r2SCAN run on B2S2O9, neutral B vacancy in a sheet, 52-atom cell finished: theoretical widest gap near the Fermi level = 5.280 eV, theoretical gap between filled and empty levels = 0.130 eV
HSE06 run on Cd6HgTe7 in R3m, neutral Cd-on-Te antisite (site 2 of 7), 42-atom cell (remark: doubtful) finished: theoretical widest gap near the Fermi level = 0.572 eV
HSE03 run on Rb2ThSnS4 in P2/m, neutral Sn vacancy, 32 atoms per supercell (remark: doubtful) finished: theoretical widest gap near the Fermi level = 1.152 eV
r2SCAN run on LiLuNiSn in F-43m, Y atom occupying a Lu lattice site, 1 out of 8 finished: theoretical widest gap near the Fermi level = 0.483 eV, theoretical gap between filled and empty levels = 0.483 eV
HISS run on ordered Mg0.5Cd0.5S0.5Te0.5 in P3m1, neutral O in an interstitial position, 36 atoms per supercell finished: theoretical widest gap near the Fermi level = 1.936 eV, theoretical gap between filled and empty levels = 1.936 eV
HISS run on ordered In0.25Ga0.25Al0.5N in P-42c finished: theoretical widest gap near the Fermi level = 4.314 eV, theoretical gap between filled and empty levels = 4.314 eV
HSE03 run on Ba2BiTaO6 in R-3, Ga substituting for Ta, 1 in 4 finished: theoretical widest gap near the Fermi level = 1.454 eV, theoretical gap between filled and empty levels = 0.491 eV [experiment: Ba2BiTaO6 (R-3): band gap = 3.2 eV (film, 40 nm, optical absorption)]
HSE06 run on Rb2PoBr6 in I4/m finished: theoretical widest gap near the Fermi level = 3.557 eV, theoretical gap between filled and empty levels = 3.557 eV
r2SCAN run on 2H-ScCuO2, Ce atom occupying a Sc lattice site, 1 out of 8 finished: theoretical widest gap near the Fermi level = 2.131 eV, theoretical gap between filled and empty levels = 0.280 eV [experiment: undoped ScCuO2 (phase not stated): optical gap = 3.3 eV]
HSE06 run on Ga6AlP2As5 in Cm, Ge atom occupying a Ga lattice site (site 6 of 6), 1 out of 12 finished: theoretical widest gap near the Fermi level = 1.320 eV, theoretical gap between filled and empty levels = 0.000 eV
optB88-vdW run on SrCaMnO4 in I4mm, neutral Sr vacancy, 28 atoms per supercell (remark: doubtful: the moment doesn't fit the electron count, so bands are partly filled on this k-mesh) finished: theoretical widest gap near the Fermi level = 0.478 eV, theoretical gap between filled and empty levels = 0.000 eV
r2SCAN0 run on Mg2TiO4 in Pbam, Nb substituting for Ti, 1 in 4 finished: theoretical widest gap near the Fermi level = 4.095 eV, theoretical gap between filled and empty levels = 0.000 eV
HSE06 run on Zn2Cr3GaSe8 in R-3m (remark: not the ground state) finished: theoretical widest gap near the Fermi level = 0.969 eV, theoretical gap between filled and empty levels = 0.969 eV, largest spin moment on one atom = 3.118 μB
vdW-DF2 run on orthorhombic SiSe2 in Ibam finished: theoretical widest gap near the Fermi level = 1.869 eV, theoretical gap between filled and empty levels = 1.869 eV [experiment: SiSe2 (phase not stated): band gap = 2.4 eV]
HSE06 run on hexagonal GeSb4Te7, Lu atom occupying a Sb lattice site (site 1 of 2), 1 out of 12 finished: theoretical widest gap near the Fermi level = 0.750 eV, theoretical gap between filled and empty levels = 0.750 eV [experiment: GeSb4Te7 (amorphous): optical gap = 0.5 eV (film, optical transmission)]
HISS run on BaCu2SnSe4 in Ama2 finished: theoretical widest gap near the Fermi level = 1.976 eV, theoretical gap between filled and empty levels = 1.976 eV [experiment: band gap = 1.72 eV (orthorhombic)]